Computed values

Compound	Space group	System	experiment	Theory	Calculated band-gap energy [eV]
HgAlBSnO6	R3	-	-	HSE06	2.9
IrBa2O6	#225	-	-	HISS	0.0
Sn4Se5S3	#6	-	-	DD-RSH-CAM+SOC	1.4
InCuTe2	#122	-2.25% uniaxial strain along [001], other dimensions held	unstrained InCuTe2 (I-42d): band gap = 1.06 eV	HSE06	1.1
Sn4S3Te	#65	-	-	r2SCAN+rVV10	0.0
Al5Cu3Pt2	#123	+3.6% uniaxial strain along [110], other dimensions held	-	PBEsol	0.0
ZnMnPd6	P4/mmm	-	-	r2SCAN	0.0
Zn2Mg4STe5	#156	-	-	HSE03+SOC	0.0